1. tetragonal sodium magnesium phosphide (NaMg4P3) (#123), (001) surface, against: water: HSE06, as a correction to r²SCAN+rVV10 (remark: the crystal distorts in a learned potential) ionization energy (HSE06) 4.19 eV, E_vac − E_C (HSE06) 2.76 eV
2. tetragonal Sc4SiS3 (#139), B_i: DFT (r2SCAN) binding energy of an extra boron atom to the host lattice -2.92 eV, V(host + one B atom) − V(host) 10.3 Å3, change in the cell's net magnetic moment due to a single boron interstitial 0.00 Bohr magnetons
3. rhombohedral perovskite CuLaO3: DFT (r2SCAN) calculated smallest direct gap 0.90 eV
4. Zr3V3C (Fd-3m): DFT (r2SCAN) K_0 110 GPa
5. RbRuS2 (C2/c): DFT (r2SCAN) magnetic moment per atom 0.0 μB/atom
6. cubic yttrium arsenide (Y4As3) (#220), (310) surface: r²SCAN+D4 surface energy σ 1.1 J m-2
7. tetragonal intermetallic LaHfPd6 (#123): DFT (r2SCAN) magnetic moment per atom 0.0 μB/atom
8. monoclinic intermetallic Ca2Pd2Al (#15): DFT (LDA) magnetic moment per atom 0.0 μB/atom
9. NbMnGe (P-62m), (11-21) surface: DFT (r2SCAN) (remark: on the MnGe side of (11−21), with the saddle 0.62 eV below the gas) kinetic barrier to dissociative adsorption of H2 gas with the r2SCAN meta-GGA 0 eV
10. LaNiSi3 (I4mm): DFT (r2SCAN) V/N 17 Å3/atom
11. hexagonal Al2CaO4: a hybrid's calculation of manganese's light (HSE06 ΔSCF on r²SCAN+U's structure, scaled to measurement) luminescence energy of divalent manganese 2.147 eV
12. trigonal bismuth telluride (BiTe) (#164): r²SCAN+rVV10 K_0 32 GPa